Calculated properties

With rVV10, we obtain for HfPdTe4 (space group P2/m) an average volume per atom of 29.3 Å³/atom. Calculations on 1T-hafnium diselenide (+1% equibiaxial strain in (0001)) with PBE+rVV10L yield an average volume per atom of 25.8 Å³/atom. Calculations on Sr2HfZrO6 (space group I4/m) with PBE yield an average volume per atom of 14.1 Å³/atom. Calculations on In4Te2SeS (space group Cm) (-1.5% equibiaxial strain in (100)) with PET-OMat-S (machine-learned potential) yield an average volume per atom of 30.7 Å³/atom. Calculations on Na2NiO2 (space group P-3m1) with SevenNet-l3i5 (machine-learned potential) yield an average volume per atom of 16.5 Å³/atom. When Na2NiO2 (Cmc21) is measured, the volume is 11.84 Å³/atom (diffraction). With rev-vdW-DF2, we obtain for WPI (space group P-6m2) an average volume per atom of 20.4 Å³/atom. Calculations on BaSrZr2O6 (space group Amm2) (+3% equibiaxial strain in (001)) with SevenNet-l3i5 (machine-learned potential) yield an average volume per atom of 15.7 Å³/atom. Calculations on TaSiC2 (space group R3m) with PBE yield an average volume per atom of 12.4 Å³/atom. Calculations on bismuth telluride (Bi2Te3) (space group R-3m) (+0.75% equibiaxial strain in (0001)) with PET-OMat-S+D3(BJ) (machine-learned potential) yield an average volume per atom of 34.0 Å³/atom. As measured, unstrained Bi2Te3 (R-3m) has a volume of 33.87 Å³/atom (diffraction). With PBEsol, we obtain for Sn2ZrTiO6 (space group P4mm) an average volume per atom of 13.4 Å³/atom. Calculations on YSc2InN4 (space group C2/m) with PET-MAD-S 1.6 (machine-learned potential) yield an average volume per atom of 12.5 Å³/atom. Calculations on titanium nitride (TiN) (-0.75% equibiaxial strain in (110)) with PBE yield an average volume per atom of 9.5 Å³/atom. In experiments on unstrained TiN (Fm-3m), the volume is 9.51 Å³/atom (diffraction). With PBE, we obtain for CoNi3Si8 (space group R-3m) (+1% biaxial strain in the (0001) plane) an average volume per atom of 13.4 Å³/atom. Calculations on Cu6AlGa (space group Pmm2) with PBEsol yield an average volume per atom of 12.0 Å³/atom. With PET-OMat-S (machine-learned potential), we obtain for YHfC4 (space group Pmmm) an average volume per atom of 10.5 Å³/atom. Calculations on LiLaCdSb2 (space group Pmmm) (under an applied pressure of 5 GPa) with PBEsol yield an average volume per atom of 23.3 Å³/atom. Calculations on MoAg (space group Cmmm) (-2.4% equibiaxial strain in (100)) with PBE yield an average volume per atom of 16.3 Å³/atom. With r²SCAN+D3(BJ), we obtain for TaW2ReS8 (space group P2/m) an average volume per atom of 18.2 Å³/atom. Calculations on cubic perovskite potassium magnesium fluoride (-1% equibiaxial strain in (110)) with RPBE yield an average volume per atom of 13.9 Å³/atom. When unstrained KMgF3 (Pm-3m) is measured, the volume is 12.70 Å³/atom (diffraction). With PET-OMAD-S (machine-learned potential), we obtain for NaLiGe2Ta2O10 (space group C2) (under an applied pressure of 8 GPa) an average volume per atom of 11.4 Å³/atom. Calculations on Ge2Sc2Te5 (space group R3m) (under an applied pressure of 1.5 GPa) with rev-vdW-DF2 yield an average volume per atom of 27.6 Å³/atom. Calculations on Lu (space group P63/mmc) (at 4 GPa) with SevenNet-0 (machine-learned potential) yield an average volume per atom of 27.3 Å³/atom. In experiments on Lu (P63/mmc) at ambient pressure, the volume is 29.50 Å³/atom (diffraction). With PBEsol, we obtain for HfSiC2 (space group Cm) an average volume per atom of 13.0 Å³/atom. With r²SCAN, we obtain for Au4PO4I (space group C2/m) an average volume per atom of 17.1 Å³/atom. With MACE-MPA-0 (machine-learned potential), we obtain for Cd2ZnTe3 (space group I-4m2) an average volume per atom of 34.3 Å³/atom. Calculations on BiNbTe4 (space group Imma) (-0.5% equibiaxial strain in (010)) with PET-OMAD-S (machine-learned potential) yield an average volume per atom of 32.3 Å³/atom. With PET-OMat-S (machine-learned potential), we obtain for In2AsSb (space group C222) an average volume per atom of 26.0 Å³/atom. Calculations on RuCoTiSi6 (space group I4mm) with PBEsol yield an average volume per atom of 14.4 Å³/atom. With PBE, we obtain for lithium iron phosphate (LiFePO4) (space group I-4) (antiferromagnetic order between adjacent (001) planes) an average volume per atom of 12.4 Å³/atom. Experiment gives LiFePO4 (Pnma) a volume of 10.41 Å³/atom (293 K, diffraction). Calculations on CrTiNbN3 (space group P-3m1) with PBEsol yield an average volume per atom of 9.4 Å³/atom. Calculations on Y2In2AlGaN6 (space group Pm) with MACE-MPA-0+D3(BJ) (machine-learned potential) yield an average volume per atom of 11.9 Å³/atom. Calculations on MgZn3O4 (space group P3m1) (+1% biaxial strain in the (0001) plane) with PBEsol+D3 yield an average volume per atom of 11.8 Å³/atom.